Calculated properties

[MACE-MPA-0 (machine-learned potential)] TaBiPb2O6 (R-3), -1% uniaxial strain along [11-20]: mean atomic volume = 15.6 Å³ per atom
[Stillinger-Weber (force field)] Zn2SSe (P3m1): mean atomic volume = 21.4 Å³ per atom
[DFT-LDA] SnGe3Te4 (Cm): mean atomic volume = 27.5 Å³ per atom
[PBE+D4] Al2Ga2PAs3 (Cm), -2% uniaxial strain along [100]: mean atomic volume = 21.9 Å³ per atom
[SevenNet-l3i5 (machine-learned potential)] Cd3PAs (P-6m2): mean atomic volume = 26.0 Å³ per atom
[r2SCAN meta-GGA] ZrHf3C3P (Pmmm): mean atomic volume = 13.9 Å³ per atom
[rev-vdW-DF2] Nb2TaC3 (Immm), -1.5% uniaxial strain along [001]: mean atomic volume = 11.1 Å³ per atom
[EAM (force field)] Cu5Ni4Co (P-6m2), +1.5% biaxial strain in the (0001) plane: mean atomic volume = 11.8 Å³ per atom
[DFT (PBE)] MoWO6 (P4mm), +1.2% biaxial strain in the (001) plane: mean atomic volume = 14.6 Å³ per atom
[DFT (PBEsol)] CoCs2Se2 (Ibam), +1.6% biaxial strain in the (100) plane (remark: not the ground state): mean atomic volume = 34.0 Å³ per atom
[DFT (PBE)] wurtzite GaN (P63mc): mean atomic volume = 11.8 Å³ per atom [expt.: volume 11.52 Å³/atom (diffraction)]
[MACE-MPA-0 (machine-learned potential)] ZnHg2SSe2 (Cm): mean atomic volume = 27.0 Å³ per atom